{"formula": "ZnHg2Se3", "sg": "Cc", "case": "(22-1) slab", "xc": "r²SCAN+rVV10", "E_surf [J/m²]": 0.4}
{"formula": "K3Al5Te8", "sg": "C2", "xc": "r²SCAN+rVV10", "V/N [Å^3/atom]": 31}
{"formula": "1T-NiTe2", "sg": "P-3m1", "xc": "r²SCAN+rVV10", "total magnetic moment per atom [Bohr magnetons per atom]": 0.0}
{"formula": "Cu2Pb5Sr2S8", "sg": "P-1", "xc": "r2SCAN", "calculated density [g/cc]": 6.25, "formation energy with respect to competing phases [meV atom⁻¹]": 35, "cohesive energy [eV atom⁻¹]": 3.86}
{"formula": "Sc2CoO4", "sg": "Fd-3m", "xc": "r²SCAN+U+rVV10", "elastic shear modulus [GPa]": 74, "elastic modulus [GPa]": 195}
{"formula": "Li2TeCl6", "sg": "P-31m", "xc": "r²SCAN+rVV10", "V/N [Å^3/atom]": 23}
{"formula": "Cd2BaTe3", "sg": "Pmn2_1", "xc": "HSE06", "computed smallest valence-to-conduction band separation at the same k-point [eV]": 1.83}
{"formula": "Ca3GeSe3S", "sg": "R3m", "xc": "G₀W₀@r²SCAN (with r²SCAN's spin-orbit coupling added)", "computed direct bandgap E_g,dir (G0W0 with SOC) [eV]": 2.70, "computed G0W0+SOC direct–fundamental gap difference [eV]": 0.11}
{"formula": "CoMnTe2", "sg": "P-3m1", "xc": "r2SCAN", "elastic shear modulus [GPa]": 31, "elastic modulus [GPa]": 82}
{"formula": "Nb21Mg6C26", "sg": "Fm-3m", "case": "interstitial hydrogen atom (H_i)", "xc": "LDA", "interstitial hydrogen binding energy [eV]": 1.65, "relaxation volume of one H interstitial [Å3]": -1.8, "Δμ_tot of the cell upon incorporation of a single H atom [μB]": 0.00}
{"formula": "Be2CaAs2", "sg": "I4/mmm", "xc": "r²SCAN+rVV10", "total magnetic moment per atom [Bohr magnetons per atom]": 0.0}
{"formula": "SnTi8O", "sg": "C222_1", "case": "(041) slab", "xc": "PBEsol", "E_surf [J/m²]": 2.0}
{"formula": "Y2Te2O7", "sg": "P2/c", "xc": "DD-RSH-CAM with spin-orbit coupling", "computed E_g^dir − E_g (DD-RSH-CAM) [eV]": 0.19}
{"formula": "Ti2Zn3O7", "sg": "Cmc2_1", "xc": "r2SCAN", "V/N [Å^3/atom]": 10}
{"formula": "Rh2ZnTe", "sg": "P4/nmm", "xc": "r2SCAN", "bulk modulus K [GPa]": 40}
{"formula": "ScHfAsS2", "sg": "R-3m", "xc": "r²SCAN+D4", "bulk modulus K [GPa]": 40}
{"formula": "Sn(SeO4)2 (tin(IV) selenate)", "sg": "P-3", "case": "(10-10) slab", "xc": "HSE06, as a correction to r²SCAN+rVV10", "ionisation energy calculated with HSE06 [eV]": 10.25, "EA (HSE06) [eV]": 6.24}
{"formula": "La4O4Se3", "sg": "Amm2", "xc": "HSE06", "computed band-gap energy [eV]": 2.4, "experiment": "band gap 1.9 eV (powder, diffuse reflectance)"}
{"formula": "Ga4AsP3", "sg": "P-43m", "case": "P vacancy", "xc": "the study of a defect in DD-RSH-CAM (with r²SCAN's lattice and size correction)", "defect acceptor ionization energy E_A − E_V from DD-RSH-CAM [eV]": 0.90, "ΔE between deepest V_anion level and nearest band edge (DD-RSH-CAM) [eV]": 0.90, "donor ionisation energy E_C − E_D calculated with DD-RSH-CAM [eV]": 1.07}
{"formula": "MgGe8Te2", "sg": "P-3m1", "xc": "r²SCAN+rVV10", "formation energy [eV atom⁻¹]": -0.1}
{"formula": "Al2CaSiO6", "sg": "P-1", "xc": "r2SCAN", "total magnetic moment per atom [Bohr magnetons per atom]": 0.0}
{"formula": "ordered Ti3In0.5Ga0.5", "sg": "Fm-3m", "xc": "r2SCAN", "calculated density [g/cc]": 5.70, "formation energy with respect to competing phases [meV atom⁻¹]": 34, "cohesive energy [eV atom⁻¹]": 4.41, "electronic density of states at the Fermi level N(E_F) [per eV per atom]": 0.83}
{"formula": "AlCsAs2Se5", "sg": "P1", "case": "arsenic-site germanium (Ge_As)", "xc": "the study of a defect (r²SCAN, against HSE06's band edges, with one trapped carrier's self-interaction removed)", "dopant E_form (mid-gap Fermi level) [eV]": 0.80}
{"formula": "NbPd3Te", "sg": "Amm2", "xc": "r2SCAN", "calculated density [g/cc]": 9.22, "formation energy with respect to competing phases [meV atom⁻¹]": 66, "cohesive energy [eV atom⁻¹]": 4.59, "electronic density of states at the Fermi level N(E_F) [per eV per atom]": 0.56}